PBEsol predicts that Pt5Tl (No. 65) (remark: without LO-TO splitting) has a highest optical phonon frequency at Γ of 173 cm^-1.
PET-MAD-S 1.6 (machine-learned potential) gives In2SnTe5 (No. 1) a lowest q = 0 optical phonon frequency ν_opt (minus sign if imaginary) of 32.47 cm^-1.
HSE06 predicts that Zn3TeN4 (No. 121) has a computed direct band gap of 1.714 eV.
HSE06 predicts that TaW2ReP4 (C2) has a computed E_g of 0.00 eV.
r2SCAN gives NbSi2C3 (I-4m2) an incompressibility of 208 GPa.
HSE06+D3(BJ) gives Ag2BrCl3 (Pm) a density of states N(E) averaged over approximately E_F ± 0.4 eV of 0.519 states/eV per atom.
PET-MAD-S 1.6+D3(BJ) (machine-learned potential) predicts that Ge2SSe3 (No. 8) has an atomic volume of 28.6 Å³/atom.
HSE06 gives chalcopyrite ZnSnN2 (I-42d) (+1% uniaxial strain along [001]) a computed E_g of 1.15 eV.
SevenNet-0+D3(BJ) (machine-learned potential) gives 3R-molybdenum disulfide (No. 160) (+3% uniaxial strain along [11-20]) an atomic volume of 17.3 Å³/atom. When unstrained MoS2 (R3m) is measured, the volume is 17.68 Å³/atom (diffraction).
HSE06 gives YScGa2 (No. 38) a computed E_g of 0.00 eV.
PBEsol gives Mg2ScNi3 (No. 123) an atomic volume of 14.2 Å³/atom.
PBEsol predicts that CTiV (No. 156) (1 + 1 superlattice) has a ΔH_f of -0.57 eV/atom.
r2SCAN gives normal spinel magnesium aluminate (+1% uniaxial strain along [110]) a lowest q = 0 optical phonon frequency ν_opt (minus sign if imaginary) of 262.3 cm^-1, a ⟨ε_∞⟩ of 2.906 and a zero-frequency electronic refractive index (directional average) of 1.705. In the lab, unstrained MgAl2O4 (Fd-3m) shows an electronic permittivity of 3 (from n squared). In the lab, unstrained MgAl2O4 (spinel, Fd-3m) shows a refractive index of 1.72 (visible light).
MACE-MPA-0+D3(BJ) (machine-learned potential) predicts that VBr2 (vanadium(II) bromide) (No. 164) has a maximum zone-centre vibrational frequency of the computational cell of 238.7 cm^-1.
LDA gives Al2TeSe4 (No. 87) a ΔH_f of -0.61 eV/atom.
r2SCAN gives NiCo2Cd3 (P4/mmm) (on the lattice of NiCo2Al3) a magnetization M of 0.33 μB per atom.
HSE06 gives AgIn2Ga (No. 8) (remark: doubtful: it includes the strain energy of another functional's geometry) a ΔH_f of 0.05 eV/atom.
r2SCAN gives TiCr5Ga2 (No. 115) a density of states N(E) averaged over approximately E_F ± 0.2 eV of 0.680 states/eV per atom.
LDA predicts that Pd3Ag (Pm-3m) (-0.75% biaxial strain in the (001) plane) has a density of states N(E) averaged over approximately E_F ± 0.2 eV of 1.060 states/eV per atom.
PBEsol predicts that KNa2Bi (No. 225) has a ΔH_f of -0.40 eV/atom.
PBEsol predicts that CuAgIn (No. 9) has a ΔH_f of 0.01 eV/atom.
HISS predicts that CdPtSn2O6 (Cmmm) (at 3 GPa) has an atomic volume of 12.1 Å³/atom.
PET-OMat-S (machine-learned potential) gives NiZrO3 (No. 148) a G_H of 84.67 GPa, a Hill Young's modulus E_H of 214.8 GPa, a C11 of 289.8 GPa, a C12 of 154.0 GPa, a C13 of 63.69 GPa and a C33 of 268.4 GPa.
r2SCAN gives MgSbSe2I (C2/m) (-0.8% uniaxial strain along [100]) a static dielectric constant of 23.3.
SevenNet-0 (machine-learned potential) predicts that SnSiC (No. 164) (-1.5% uniaxial strain along [1-100]) has an atomic volume of 20.2 Å³/atom.
HSE06 predicts that Cd6SeS3Te2 (No. 5) (+3.6% shear strain between [100] and [010]) (remark: without LO-TO splitting) has a highest optical phonon frequency at Γ of 266 cm^-1.
r2SCAN-L gives Rb3TeH (No. 221) an atomic volume of 34.4 Å³/atom.
HSEsol predicts that AgGaSn2 (P4/mmm) (remark: doubtful) has an average electron speed at the Fermi level of 10.07 10⁵ m/s.
optB88-vdW gives Sr2Mg2SiGe (No. 99) (-1.5% uniaxial strain along [110]) a density of states N(E) averaged over approximately E_F ± 0.2 eV of 0.108 states/eV per atom, a strain energy of 1.531 meV per atom and a σ (uniaxial, tension positive) of -1.183 GPa.
AM05 gives Ag5Ge (No. 38) a density of states N(E) averaged over approximately E_F ± 0.4 eV of 0.323 states/eV per atom.
PET-MAD-S 1.6 (machine-learned potential) gives La4Pd2Zn2BC (No. 139) (+1.2% uniaxial strain along [100]) a strain energy of 0.480 meV per atom and a σ (uniaxial, tension positive) of 0.503 GPa.
HISS predicts that TiLi (No. 129) has a lowest q = 0 optical phonon frequency ν_opt (minus sign if imaginary) of 108.9 cm^-1.